When ScFeF₅ (scandium iron fluoride) [Cmcm, orthorhombic] is calculated with PBE+U, the formation energy is -3.5 eV per atom.
We ran PET-OMat-S (machine-learned potential) on Mg₃Mn₄O₇ (magnesium manganese oxide) [Immm, orthorhombic] and found that its atomic volume is 11 Å³ per atom.
When 4H diamond (C) [P6₃/mmc, hexagonal] is calculated with GGA-PBEsol (remark: without LO-TO splitting), the top zone-centre optical mode is 1316 1/cm. When C (diamond, Fd-3m) is measured, the highest zone-centre phonon is 1332 cm⁻¹ (single crystal, T2g, Raman).
When Mg₂CdPAs [P3m1, trigonal] is calculated with SevenNet-l3i5 (machine-learned potential) (remark: without LO-TO splitting), the top zone-centre optical mode is 287 1/cm.
We ran r²SCAN+D3(BJ) on Pt4S3Se5 [P3m1] (+2.4% biaxial strain in the (0001) plane, other dimensions held) and found that its strain-induced change in total energy is 16.96 meV per atom and its average of the two in-plane principal stresses (tension taken as positive) is 5.395 GPa.
When B₃AlP₄ [P-4m2, tetragonal] is calculated with GGA-PBE, the calculated E_g^dir is 0.535 eV.
When Ag₃CuCl₂Br₂ [R-3m, rhombohedral] (under 4 GPa pressure) is calculated with GGA-PBE, the volume change is -7.412 %.
When K₂Te (potassium telluride) [Fm-3m, cubic] is calculated with LDA, the compression modulus is 17 GPa.
We ran GGA-PBEsol on FeSiAs [F-43m, cubic] and found that its formation energy is -0.2 eV per atom.
We ran GGA-PBE on ScGaY₂N₄ (scandium gallium yttrium nitride) [P-42m, tetragonal] and found that its effective mass of electrons is 0.29 m_0.
When MgZnO₂ (magnesium zinc oxide) [Ima2, orthorhombic] is calculated with PBE+D3(BJ), the atomic volume is 13 Å³ per atom.
When CaPb₃S₂Se₂ [R-3m, rhombohedral] is calculated with GGA-PBEsol, the effective mass of electrons is 0.17 m_0.
We ran PET-OMat-S (machine-learned potential) on yavapaiite-type BaMoP₂O₈ (+2% biaxial (001) strain at constant perpendicular cell length) and found that its strain-induced change in total energy is 6.036 meV per atom and its average of the two in-plane principal stresses (tension taken as positive) is 3.144 GPa.
When LiBiHfZrO₆ [F-43m, cubic] (under 9 GPa pressure) is calculated with GLLB-SC, the calculated energy gap is 3.4 eV.
When Au3Cu5Sn8 [Pm] (+1% uniaxial strain along [001]) is calculated with PET-OMat-S (machine-learned potential), the atomic volume is 21 Å³ per atom.
When SbAlP₂ [R3m, rhombohedral] is calculated with GGA-PBE, the C11 is 92.10 GPa, the C12 is 33.75 GPa, the C13 is 8.91 GPa, the C33 is 24.64 GPa and the C44 is -10.48 GPa.
When an atomically thin sheet of Bi₂SeTe₂ is calculated with PBEsol+SOC (remark: doubtful), the electron affinity is 5.4 eV.
We ran PET-OMAD-S (machine-learned potential) on ScRuP (scandium ruthenium phosphide) [P-62m, hexagonal] ((0001) biaxial strain, ε = +2%) and found that its strain-induced change in total energy is 11.60 meV per atom and its average of the two in-plane principal stresses (tension taken as positive) is 6.280 GPa.
When MgIn₂HfO₆ (magnesium indium hafnium oxide) [P-3m1, trigonal] is calculated with HSE03, the calculated energy gap is 2.7 eV.
When TiSiO₄ [P6₃mc, hexagonal] (+1% biaxial (0001) strain at constant perpendicular cell length) is calculated with rigid-ion Morse (force field), the strain-induced change in total energy is 2.999 meV per atom and the average of the two in-plane principal stresses (tension taken as positive) is 2.393 GPa.
When ScB₃N₄ [Imm2, orthorhombic] is calculated with PBE+D3(BJ), the atomic volume is 10 Å³ per atom.
We ran MS2 on Sn₂GeSi₇ [Imm2, orthorhombic] (remark: doubtful: the gap is so narrow that the bands may be inverted) and found that its reciprocal of the direction-averaged inverse hole effective mass is 0.223 m_0.
We ran GGA-PBEsol on V₂O₃ (vanadium oxide) [R-3m, rhombohedral] (under 2 GPa pressure) and found that its atomic volume is 17 Å³ per atom. In experiments on V2O3 (R-3c) at ambient pressure, the volume is 9.86 Å³/atom (diffraction).
We ran SevenNet-l3i5 (machine-learned potential) on ScRh₃C (scandium rhodium carbide) [Pm-3m, cubic] and found that its formation energy is -0.5 eV per atom.